DFT results

r²SCAN+rVV10 predicts that NaNbCl6 (R3) has a calculated monolayer Eg,dir − Eg of 0.01 eV, an ionisation energy of a free-standing layer of 8.28 eV, a vacuum-level shift from one side of a freestanding layer to the other of 0.00 eV, a calculated ΔEg (free-standing 1L − bulk) of 0.12 eV and a net magnetic moment per unit area of a freestanding monolayer of 0 μB per nm². r2SCAN gives LiRhTl2 (Fm-3m) an atomic volume of 18 Å3/atom. HSE06 gives NaSrBi (F-43m) a calculated direct band gap of 1.51 eV. r²SCAN+U predicts that Ba2BiFeO6 (R-3m) has a theoretical density of 7.07 g/cc and an energy relative to the most stable decomposition products of 48 meV per atom. r2SCAN predicts that Tc4Al11 (C2/m) has a magnetization M of 0.0 μB per atom. PBE predicts that Ta5MoB4 (Pmmm) has an atomic volume of 13 Å3/atom. r2SCAN predicts that Ba3Cu2S2F4 (Cmmm) has a calculated dE_g/d ln V of 0.79 eV, a hydrostatic pressure coefficient of Eg of -16.7 meV per GPa and a calculated direct-gap volume deformation potential aV of 0.79 eV. r2SCAN predicts that β-Yb2Si2O7 has an atomic volume of 13 Å3/atom. When it is measured, the volume is 12.62 Å³/atom (diffraction). r²SCAN+rVV10 gives 1T-Gd2CBr2 a maximum local magnetic moment of 6.95 μB, a net magnetization of 1.34 T and a ferromagnetic stabilization energy relative to the lowest competing magnetic order of 0.0 meV per magnetic atom. r²SCAN+rVV10 gives BiTeI (C2/m) an atomic volume of 37 Å3/atom. r2SCAN gives Ta3ReS6 (Pm) a K0 of 103 GPa. r²SCAN+D4 gives AlNbCl8 (Pmmn) a magnetization M of 0.0 μB per atom. PBEsol against the same mixture predicts that NaCu3O4 (Pm-3n) (compare: mixture) has a PBEsol energy relative to the mixture of competing phases of 3 meV per atom. HSE06 gives ZnSn2Cl6 (C2) a calculated direct band gap of 4.47 eV. r2SCAN gives Mg7Ag (Fm-3m) a magnetization M of 0.0 μB per atom. r2SCAN gives Ca3SnS5 (C2/m) a magnetization M of 0.0 μB per atom.